DFT results

Experiment gives Fe2P (P-62m) a volume of 11.46 Å³/atom (diffraction). vdW-DF2 predicts that Fe₂P (P6̄2m) has a volume of 12.0 Å³ per atom.